Calculated properties

Q: What does DFT (PBEsol) give for Ga2InPSb2 (Imm2)?
A: The length of lattice vector a is 4.245 Å, the unit-cell parameter b is 4.281 Å and the lattice constant c is 18.10 Å.

Q: What does DFT (PBEsol) give for the (11-20) surface of Al2NP (P3m1) (6.9 Å film)?
A: The specific surface energy is 0.5 J/m2.

Q: What does DFT (PBEsol) give for CoNiSi(100) surface (Pnma) (9.8 Å thick film)?
A: The mean nearest-neighbour distance is 2.277 Å, the height difference between the highest and lowest nuclei in the film is 8.987 Å and the shortest interatomic contact is 2.235 Å.

Task: estimate the DFT (PBE) result for a neutral In vacancy defect (site 2 of 2) in In3N7Sc4 (C2/m) (calculated in a cell of 42 atoms) (remark: doubtful: the moment doesn't fit the electron count, so bands are partly filled on this k-mesh).
Answer: total magnetization of the cell 1.853 μ_B and maximum site-projected spin moment 0.318 μ_B

Q: What does DFT-LDA give for a nanosheet of GeSb4SnTe8 (C2/m) (1L)?
A: The VBM depth below vacuum is 5.0 eV.

Q: What does HSE06 hybrid DFT give for the (010) surface of Ge5SSeTe3 (Cm) (4.1 Å film)?
A: The VBM depth below vacuum is 5.2 eV.

Q: What does DFT (PBE) give for a neutral Ta vacancy defect in F3O2Ta2 (C2/c) (calculated in a cell of 28 atoms)?
A: The average displacement of first-nearest-neighbor atoms away from the defect site is 0.184 Å and the displacement d_max of the most displaced host atom is 0.519 Å.

Q: What does r2SCAN meta-GGA give for a Pb-for-Al substitution in AlInO6Sc2 (R3) (1 out of 4)?
A: The substitution energy E_sub is 7.0 eV.

Q: What does HSEsol give for C2SeTeTl4 (R3m)?
A: The theoretical band gap is 0.0 eV.

Task: estimate the PBE0@PBE result for the (0001) surface of GaAlO3 (R-3) (4.5 Å film).
Answer: theoretical Eg (direct) 5.156 eV
In the lab, GaAlO3 (alloy, R-3c) shows a band gap of 6.45 eV (film, XPS energy-loss onset).

Q: What does PBE+D3(BJ) give for HfSe3TeZr (P21/m)?
A: The density of states N(E) averaged over approximately EF ± 0.4 eV is 0.201 states/eV per atom.

Task: estimate the DFT (PBEsol) result for a neutral Zn antisite on the Te site in wurtzite TeZn (P63mc) (in the tellurium-rich limit, using a cell of 36 atoms).
Answer: formation energy E_f 4.3 eV